We ran rMS-RPBEl on tetragonal diplatinum silicide (-1% uniaxial deformation along [110]) and found that its volume is 15 Å³/atom. Experimentally, unstrained Pt2Si (I4/mmm) has a volume of 15.49 Å³/atom (diffraction).
When In2Al2PAs3 [P3m1] is calculated with vdW-DF-C09, the volume is 25 Å³/atom.
We ran MACE-MPA-0 (machine-learned potential) on rhombohedral Hg3MgS4 [R3m] and found that its volume is 26 Å³/atom.
We ran DFT (PBEsol) on layered LiCrO2 [R-3m] (spins alternating (10-11) planes) and found that its volume is 8 Å³/atom. When LiCrO2 (R-3m) is measured, the volume is 8.76 Å³/atom (diffraction).
When tetragonal Cs2Cd2PBi [P4mm] is calculated with TM, the volume is 33 Å³/atom.
When hexagonal BaPtO3 (barium platinate) [P6322] is calculated with DFT (r2SCAN), the volume is 17 Å³/atom.
We ran r2SCAN+D3(BJ) on S [I4/mmm] and found that its volume is 22 Å³/atom. Experiment gives S (Fddd) a volume of 25.78 Å³/atom (diffraction).
When B2 CoGa [Pm-3m] (+0.75% biaxial strain in the (111) plane) is calculated with AM05, the volume is 12 Å³/atom. When unstrained CoGa (Pm-3m) is measured, the volume is 11.92 Å³/atom (diffraction).
We ran DFT (r2SCAN) on monoclinic Nb2Se3 [P21/m] (ε_biax = +1.2% in the (100) plane) and found that its volume is 21 Å³/atom. When unstrained Nb2Se3 (P21/m) is measured, the volume is 20.02 Å³/atom (diffraction).
When monoclinic Y6SiGe5 [C2] is calculated with DFT (r2SCAN), the volume is 23 Å³/atom.
When B2 NiMn [Pm-3m] is calculated with SCAN+rVV10, the volume is 12 Å³/atom. As measured, it has a volume of 13.23 Å³/atom (diffraction).
We ran DFT (r2SCAN) on TaNO [C2/m] and found that its volume is 14 Å³/atom. Experiment gives it a volume of 13.51 Å³/atom (diffraction).
When cubic PtSbS [P213] is calculated with DFT (r2SCAN), the volume is 20 Å³/atom.
When Zr5VC6 [C2/m] is calculated with DFT (r2SCAN), the volume is 12 Å³/atom.
When triclinic Fr5BrClI3 [P1] (P1-type order, 40% pairs of dissimilar atoms) is calculated with PET-MAD-S 1.6 (machine-learned potential), the volume is 56 Å³/atom.
When tetragonal Ta4Nb2Zr2SiGe3 [I4mm] (+1.6% uniaxial deformation along [001]) is calculated with DFT (r2SCAN), the volume is 18 Å³/atom.